DFT results

With r2SCAN+rVV10, we obtain for potassium scandium hydride (K3ScH6) [C2/m] a volume of 17.7 Å³/atom. Calculations on Tl2ZrBr6 [R-3] with optB88-vdW yield a volume of 32.3 Å³/atom. Calculations on intermetallic W2Mo2Ni [P1] with DFT-PBEsol yield a volume of 14.7 Å³/atom. With PET-OMat-S (machine-learned potential), we obtain for Sr3CaIr2Au2In8 [Cm] a volume of 25.1 Å³/atom. With DFT (r2SCAN), we obtain for ScGe3 [P63/mmc] a volume of 18.4 Å³/atom. Calculations on Rb5H3Cl2 [C2/m] with DFT-PBEsol yield a volume of 29.8 Å³/atom. With DFT-PBEsol, we obtain for intermetallic BaSr2Ca3 [P4/mmm] a volume of 46.9 Å³/atom. With DFT-PBEsol, we obtain for intermetallic TiRhCu4 [F-43m] a volume of 12.3 Å³/atom. With DFT-PBEsol, we obtain for Pb2SO4F2 [C2/c] a volume of 14.4 Å³/atom. When it is measured, the volume is 14.53 Å³/atom (diffraction). With rVV10, we obtain for Ge2SbTeSe2 [Pm] a volume of 28.8 Å³/atom. Calculations on indium tin molybdenum oxide (In2SnMoO8) [Cmmm] with DFT-PBEsol yield a volume of 12.4 Å³/atom. With HSE06+D3(BJ), we obtain for Mo2NbVSe8 [Pmm2] a volume of 19.2 Å³/atom. With PET-OMAD-S (machine-learned potential), we obtain for PtAs2 [Pa-3] a volume of 17.9 Å³/atom. Experiment gives it a volume of 17.70 Å³/atom (diffraction). With EAM (force field), we obtain for PdAu3 [P63/mmc] a volume of 16.4 Å³/atom. Calculations on intermetallic Ti6CuGa2 [P-62m] with hybrid DFT (HSE06) yield a volume of 16.0 Å³/atom. With DFT-PBEsol, we obtain for NbMo6 [R-3] a volume of 15.6 Å³/atom. With SevenNet-0 (machine-learned potential), we obtain for Mn8Os2SiGe [C2/m] a volume of 11.9 Å³/atom. With DFT-PBEsol, we obtain for calcium beryllium nitride (CaBe2N2) [I4/mcm] a volume of 10.3 Å³/atom. In the lab, it shows a volume of 10.64 Å³/atom (diffraction). With rVV10, we obtain for CoAsO4 [C2/m] a volume of 10.7 Å³/atom. With PET-OMat-S (machine-learned potential), we obtain for intermetallic MoAu5 [Amm2] a volume of 17.5 Å³/atom. With PET-OMat-S (machine-learned potential), we obtain for intermetallic Y3Lu3Ru4Ni2 [I4/mmm] a volume of 18.9 Å³/atom. With DFT (r2SCAN), we obtain for MoSi2-type Au2Al a volume of 16.4 Å³/atom. With PET-OMat-S (machine-learned potential), we obtain for tantalum cobalt boride (TaCo2B4) [Immm] a volume of 8.5 Å³/atom. Calculations on intermetallic MgRh2Bi4 [R-3m] with DFT (r2SCAN) yield a volume of 24.4 Å³/atom.